Calculated properties

We ran SCAN on 3C-gallium phosphide and found that its cell volume per atom is 21 Å³ per atom. When it is measured, the volume is 20.24 Å³/atom (diffraction).
When orthorhombic MnSrCO₂ (space group #47) (uniaxial strain ε = -1% along [100]) is calculated with PBEsol, the density of states within about 0.4 eV of the Fermi energy is 0.396 states/eV per atom, the highest spin moment of any atom is 1.778 μB, the ΔE vs. the undeformed cell is 1.218 meV per atom and the applied uniaxial stress (σ > 0 for tension) is -3.260 GPa.
When W3MoSe8 (space group Imm2) (+3% uniaxial strain along [001]) is calculated with rev-vdW-DF2 (remark: doubtful), the average electron effective mass is 0.81 m0.
When tetragonal lead titanate (uniaxial strain ε = +0.8% along [110]) is calculated with PET-OMat-S+D3(BJ) (machine-learned potential), the cell volume per atom is 13 Å³ per atom. In experiments on unstrained PbTiO3 (P4mm), the volume is 12.68 Å³/atom (298 K, diffraction).